trirutile CoSb2O6 by PBE+D3 (remark: D3 may have made this false; in its own antiferromagnetic order) → magnetic moment per atom 0.00 μ_B/atom
Mg3(BO3)2 (Pnnm, orthorhombic) by HSE06+D3 → ε_s 6.9; vs measured: static permittivity = 7.2 (powder, microwave dielectric measurement)
lime (CaO), using the r²SCAN-relaxed structure by HISS → calculated band gap 6.19 eV; vs measured: band gap = 6.9 eV (rocksalt)
rock-salt TiN by rev-vdW-DF2 → cell parameter a 4.227 Å; vs measured: a = 4.242 Å (X-ray diffraction)
vacancy-ordered double perovskite Rb2SnBr6 (Fm-3m, cubic) by DFT (r2SCAN) → crystal cohesive energy 2.81 eV atom⁻¹
tetragonal LaOCl (P4/nmm) by HSEsol → calculated smallest valence-to-conduction band separation at the same k-point 5.56 eV
C-type Y2O3 by hybrid DFT (HSE06) → volume 14.8 Å³ per atom; vs measured: volume = 14.87 Å³/atom (diffraction)
famatinite-type Cu3SbSe4 by B3LYP → calculated smallest valence-to-conduction band separation at the same k-point 0.43 eV; vs measured: band gap = 0.3 eV (stannite type, 298 K)
1T-ZrS2 (P-3m1, trigonal) by rev-vdW-DF2 → volume 22.5 Å³ per atom
zinc-blende CuCl (F-43m) by r²SCANh → highest phonon frequency as q → 0 including the nonanalytic term 200 1/cm, LO phonon frequency at Γ 200 1/cm; vs measured: zone-centre LO phonon = 220 cm⁻¹
BaTi4O9 (Pmmn, orthorhombic) by r²SCAN+D4 → calculated smallest valence-to-conduction band separation at the same k-point 3.50 eV
MgO (Fm-3m, cubic) by rev-vdW-DF2 → longitudinal sound speed 9.53 km/s, shear wave velocity 5.95 km/s, Debye characteristic temperature 919 K; vs measured: longitudinal speed of sound = 9.699 km/s (rock salt, 298 K, Hill average from single-crystal constants, ultrasonic pulse), transverse speed of sound = 6.049 km/s (rock salt, 300 K, Hill average of single-crystal elastic constants, ultrasonic pulse), Debye temperature = 942 K (298 K, from elastic constants, sound velocities)
Cs2Ag2TiS4 (P42/mcm, tetragonal) by revPBE → ΔH_f -0.99 eV atom⁻¹
CoGa2O4 (Imma) by MS2 → cell parameter a 5.773 Å, cell length b 5.957 Å, lattice parameter c 8.377 Å
monoclinic MoO2 (P21/c, monoclinic) by DFT (LDA) → magnetic moment per atom 0.00 μ_B/atom
tetragonal SrC2 (I4/mmm, tetragonal) by B3LYP → calculated band gap 3.61 eV
USi2 (I41/amd) by vdW-DF2 (remark: in its own antiferromagnetic order) → magnetic moment per atom 0.00 μ_B/atom
zero-dimensional perovskite Cs4PbBr6 (R-3c, rhombohedral) by optB88-vdW → ΔH_f -1.68 eV atom⁻¹
AlB2-type CrB2 by r²SCANh (remark: in its own antiferromagnetic order) → magnetic moment per atom 0.00 μ_B/atom
Nb2C (Pnma, orthorhombic) by vdW-DF2 → cell parameter a 11.188 Å, cell length b 3.154 Å, lattice parameter c 5.060 Å
pyrope (Mg3Al2Si3O12) by PBE+D3 → B_0 166 GPa; vs measured: bulk modulus = 175 GPa (garnet, adiabatic)
monoclinic WO2 (P21/c, monoclinic) by r²SCAN0 → cell parameter a 5.528 Å, cell length b 4.892 Å, lattice parameter c 5.647 Å, lattice parameter β 120.70 deg; vs measured: a = 4.86, c = 2.77 Å (distorted rutile, rutile-type tetragonal cell of distorted structure, on the paper's own axes)
alpha-Dy by DFT (r2SCAN) → elastic stiffness c33 86.4 GPa, elastic stiffness c44 27.7 GPa, elastic stiffness c66 27.9 GPa; vs measured: C33 = 78.6 GPa (hexagonal, single crystal, 298 K), C44 = 24 GPa (α, hcp, 300 K), C66 = 26.4 GPa (hexagonal, single crystal, 4.2 K)
Cs2HgSe2 (Pbam) by RPBE → cell parameter a 8.982 Å, cell length b 10.864 Å, lattice parameter c 5.084 Å; vs measured: a = 8.185, b = 10.33, c = 4.711 Å (single crystal, 100 K, single-crystal X-ray diffraction, on the paper's own axes)